Computed values

hexagonal magnesium boron nitride by PBEsol → E$_{form}$ -0.9 eV per atom
In$_5$P$_3$S$_3$ (Cm) by r2SCAN+rVV10 → E$_{form}$ -0.5 eV per atom
Ba$_2$PCl (R$\bar{3}$m) by r2SCAN → E$_{form}$ -2.0 eV per atom
antiperovskite Ti$_3$InN by r2SCAN → E$_{form}$ -1.0 eV per atom
Ti$_2$MoC$_2$ (C2/m) by r2SCAN → E$_{form}$ -0.7 eV per atom
layered antiperovskite Li$_7$O$_2$Br$_3$ by r2SCAN → E$_{form}$ -1.8 eV per atom
HfTi2N4 (Cmcm) by r2SCAN+rVV10 → E$_{form}$ -1.8 eV per atom
ScMgIn (P$\bar{6}$2m) by r2SCAN → E$_{form}$ -0.4 eV per atom
BaSrCu$_2$O$_4$ (P4/mmm) by r2SCAN → E$_{form}$ -1.9 eV per atom
Li$_6$RhIn (R3m), no spin by r2SCAN → E$_{form}$ -0.2 eV per atom
TiW (Cmmm) by r2SCAN → E$_{form}$ 0.0 eV per atom
FeCo5Ga2 (I4/mmm) by r2SCAN → E$_{form}$ -0.1 eV per atom
Nb$_4$CoSi (P4/mcc) by r2SCAN → E$_{form}$ -0.3 eV per atom
MgPt7 (Fm-3m) by r2SCAN → E$_{form}$ -0.4 eV per atom; vs experiment: formation enthalpy = -211.2 kJ/mol (powder, 298 K, solution calorimetry in liquid tin)
SrNiH3 (Pm-3m) by r2SCAN → E$_{form}$ -0.5 eV per atom
Ca2RuIrO6 (P21/c) by r2SCAN → E$_{form}$ -2.0 eV per atom
RbYMnWO$_6$ (P2$_1$) by r2SCAN → E$_{form}$ -2.7 eV per atom
ScNi$_4$Au (F$\bar{4}$3m) by r2SCAN → E$_{form}$ -0.4 eV per atom
half-Heusler ScPtSb by r2SCAN+rVV10 → E$_{form}$ -1.3 eV per atom
Heusler Ni2MnGe (Fm-3m) by r2SCAN → E$_{form}$ -0.3 eV per atom
ScNb$_2$O$_6$ (P2$_1$/c) by r2SCAN → E$_{form}$ -3.1 eV per atom
MnFeCo$_2$ (Fm$\bar{3}$m) by r2SCAN → E$_{form}$ -0.2 eV per atom
BeSnP2 (I-42d) by r2SCAN+rVV10 → E$_{form}$ -0.3 eV per atom
Ni$_3$AlO$_6$ (R3) by r2SCAN → E$_{form}$ -1.6 eV per atom
HfFe (Pm$\bar{3}$m) by r2SCAN → E$_{form}$ -0.1 eV per atom
chalcopyrite magnesium silicon phosphide (I$\bar{4}$2d) by LAK → E$_{form}$ -0.5 eV per atom
Mn$_2$Fe$_3$Al (P2/m) by PBEsol → E$_{form}$ 0.0 eV per atom
Ca$_3$In(BO$_3$)$_3$ (R$\bar{3}$) by r2SCAN → E$_{form}$ -2.9 eV per atom
TiVGaC (P63mc) by r2SCAN → E$_{form}$ -0.7 eV per atom
orthorhombic CaVO$_3$ (Pnma) by r2SCAN → E$_{form}$ -3.0 eV per atom
Cs$_2$CoPd$_2$Se$_4$ (Fmmm) by HSE06 → E$_{form}$ -0.9 eV per atom
CeRuB2 (Pnma) by r2SCAN → E$_{form}$ -0.6 eV per atom